compound & space group & functional & remark & result & measured \\
\hline
Ag2Cu2Cl7 & P-1 & r2SCAN+U+rVV10 & - & volume 24 Å³/atom & - \\
thenardite (Na2SO4) & Fddd & r2SCAN & - & field gradient Vzz (Na) -1.18 ×10²¹ V/m²; field gradient's asymmetry (Na) 0.58; quadrupole coupling size (Na) 2.97 MHz; highest NQR line (Na) 1.57 MHz; field gradient Vzz (S) 0.34 ×10²¹ V/m²; field gradient's asymmetry (S) 0.36 & - \\
Cs2NpBr6 & Fm-3m, No. 225 & r2SCAN+U & - & energy of formation -1.9 eV/atom & formation enthalpy -1682 kJ/mol (298.15 K, selected value of the NEA critical review) \\
CaAg2CuF6 & P21/c, No. 14 & r2SCAN+U & - & field gradient Vzz (Ag) 3.88 ×10²¹ V/m²; field gradient's asymmetry (Ag) 0.81; field gradient Vzz (Ca) -1.63 ×10²¹ V/m²; field gradient's asymmetry (Ca) 0.87; quadrupole coupling size (Ca) 1.61 MHz; highest NQR line (Ca) 0.316 MHz & - \\
Sc12Co6Pt & Im-3, No. 204 & r2SCAN & - & plasma frequency 1.68 eV; rms Fermi velocity 1.66 ×10⁵ m/s; resistivity times mean free path 33.1 ×10⁻¹⁶ Ω m²; spin polarisation of current -9 % & - \\
KBiNiBr6 & P312 & r2SCAN+U+rVV10 & - & electron density of states mass 9.6 m_e; effective density of conduction states at 300 K 7.4e+20 per cm³; distance to the next conduction band of its spin 0.00 eV; hole mass 7.6 m_e; hole density of states mass 12 m_e; effective density of valence states at 300 K 1e+21 per cm³ & - \\
C4H10O2SSn & Pnma, No. 62 & r2SCAN+rVV10 & - & mean electron mass 0.59 m_e & - \\
KAg2AsO4 & I-42m, No. 121 & r2SCAN & - & distance to the next valence band 1.02 eV & - \\
LaRh3Si2 & Imma, No. 74 & r2SCAN & - & elastic constant (C44) 110 GPa; elastic constant (C55) 80.9 GPa; elastic constant (C66) 70.8 GPa & - \\
(NH4)2Fe(SO4)2·6H2O & P21/c, No. 14 & r2SCAN+U+rVV10 & - & site moments (Fe) 3.50 μB & - \\
Zr9Mo4Rh & P63/mmc & r2SCAN & - & unscreened plasma energy of free electrons 2.19 eV; lowest plasmon 18.33 eV; plasmonic quality −ε1/ε2 at 633 nm 0.18; sunlight absorbed by an opaque piece 36 %; daylight through a 10 nm film 17 %; width of hyperbolic range 0.00 eV & - \\
ScIrSi & Pnma, No. 62 & r2SCAN & metallic, and in good metals electrons carry most of the heat & electronic thermal conductivity by Wiedemann Franz at 300 K 9.8 W/(m K); bulk over shear modulus 1.84; longitudinal sound speed 5.81 km/s; transverse sound speed 3.26 km/s; mean sound speed 3.63 km/s; Debye temperature 430 K; minimum lattice thermal conductivity 1.1 W/(m K) & - \\
ScAgZnSn & Pmmm, No. 47 & r2SCAN & - & absorption of a small sphere in water (400 to 700 nm) 17 μm²/μm³; absorption of a small sphere in water (700 to 1350 nm) 6.6 μm²/μm³ & - \\
LiTeF5 & Cc, No. 9 & r2SCAN & - & field gradient Vzz (Li) 0.046 ×10²¹ V/m²; field gradient's asymmetry (Li) 0.97; quadrupole coupling size (Li) 0.044 MHz; highest NQR line (Li) 0.025 MHz; field gradient Vzz (Te) -44.0 ×10²¹ V/m²; field gradient's asymmetry (Te) 0.06 & - \\
RbPbIO6 & P6322, No. 182 & r2SCAN & - & energy of formation -0.8 eV/atom & - \\
Sr2CuSi2O7 & P-421m & HSE06 & - & calculated least direct gap 3.96 eV & - \\